Simulation summary

GaAl3BAs5 (space group R3m) (-1.5% biaxial strain in the (0001) plane) was studied in DFT-r2SCAN, where its atomic volume equals 20.6 A^3/atom.
Within DFT-PBEsol, BrClF2Sr2 (space group #99) is found to have an effective mass of electrons of 0.52 m_e.
ordered Mg0.75Zn0.25Se (space group #38) (biaxial ε_∥ = +2%, (010) plane) was studied in DFT-PBEsol, where its strain-induced change in total energy equals 4.699 meV atom⁻¹ and its average in-plane stress (tensile positive) equals 1.420 GPa.
B19 IrW was studied in DFT-HSE06 (remark: doubtful: it includes the strain energy of another functional's geometry), where its enthalpy of formation equals -0.33 eV per atom.
AgAlHfPd (space group #216) (at p = 5 GPa) was studied in DFT-PBEsol (remark: without LO-TO splitting), where its highest Γ-point phonon frequency equals 245 cm-1.
MgPd2V (space group #123) was studied in PET-OMAD-S (machine-learned potential) (remark: without LO-TO splitting), where its highest Γ-point phonon frequency equals 282 cm-1.
Mg2Zn2SeTe3 (space group P-4m2) (+2.25% shear strain between [100] and [001]) was studied in PBEsol+D3(BJ), where its strain-induced change in total energy equals 0.782 meV atom⁻¹ and its τ_shear equals 0.403 GPa.
CuGaHf4 (space group #97) was studied in DFT-PBEsol, where its compression modulus equals 128 GPa.
Within DFT-HSE06, gittinsite (CaO7Si2Zr) is found to have a computed direct band gap of 6.606 eV.
Al3InP3Sb (space group #156) (cell parameters taken from InAl3P3As) was studied in DFT-HSE06, where its computed bandgap energy equals 0.92 eV.
Within DFT-PBEsol, O8PtSn3 (space group #71) is found to have a compression modulus of 207 GPa.
lanthanum diarsenide (LaAs2) (space group #11) was studied in DFT-PBEsol, where its softest optical mode frequency at q = 0 (negative if unstable) equals -62.03 cm-1.
Ti2PdCu (space group P4/mmm) (on the lattice of Sc2PdCu) was studied in DFT-r2SCAN, where its density of states N(E) averaged over approximately E_F ± 0.2 eV equals 1.037 states/eV per atom, its mean magnitude of the group velocity on the Fermi surface equals 2.961 10⁵ m/s, its degree of spin polarisation around E_F equals 25.10 % and its largest atomic spin magnetic moment equals 0.830 μ_B.
AuCa2NNi (space group #123) was studied in DFT-PBEsol, where its VRH shear modulus G equals 46.25 GPa, its modulus of elasticity (Hill average) equals 117.7 GPa, its elastic tensor component C11 equals 144.0 GPa, its elastic tensor component C12 equals 29.24 GPa, its elastic tensor component C13 equals 49.85 GPa and its elastic tensor component C33 equals 274.3 GPa.
As2Si2TaV (space group #99) was studied in optB88-vdW, where its density of states N(E) averaged over approximately E_F ± 0.2 eV equals 0.279 states/eV per atom.
AlMg6Zn (space group #200) was studied in DFT-HSE06 (remark: doubtful), where its density of states N(E) averaged over approximately E_F ± 0.2 eV equals 0.269 states/eV per atom.
Mg5O6Zn (space group #187) (biaxial ε_∥ = +2%, (11-20) plane) was studied in DFT-r2SCAN, where its cell length a equals 3.512 Å, its lattice parameter c equals 12.87 Å, its ρ equals 3.492 g/cc, its average distance from each atom to its closest neighbor equals 2.006 Å, its shortest Mg–neighbor distance in the first coordination shell equals 2.005 Å and its first-shell Mg bond distance (max.) equals 2.161 Å.
Pb3S4Sr (space group #65) was studied in RS-DDH, where its computed bandgap energy equals 1.23 eV.
FrCsAt2 (space group P4/mmm) (-1.6% biaxial strain in the (001) plane) was studied in DFT-HSE06, where its computed bandgap energy equals 3.56 eV.
Within optB88-vdW, GaRuTi (space group #74) (remark: doubtful: it includes the strain energy of another functional's geometry) is found to have an enthalpy of formation of -0.32 eV per atom.
D019 WCo3 (space group P63/mmc) (-2% uniaxial strain along [0001]) was studied in PET-OMat-S (machine-learned potential), where its atomic volume equals 11.4 A^3/atom. As measured, unstrained WCo3 (P63/mmc) has a volume of 11.69 Å³/atom (diffraction).
Be2CdSe2Te4Zn3 (space group #5) (uniaxial strain ∥ [100]: +2%, transverse dimensions constant) was studied in DFT-r2SCAN, where its softest optical mode frequency at q = 0 (negative if unstable) equals 47.95 cm-1.
Within DFT-HSE06, F6FrPt (space group #166) (biaxial ε_∥ = +1%, (0001) plane) (remark: doubtful: the cell isn't fully relaxed) is found to have a computed bandgap energy of 0.00 eV.
Within DFT-PBEsol, AgZrZn2 (space group Amm2) (remark: without LO-TO splitting) is found to have a highest Γ-point phonon frequency of 235 cm-1.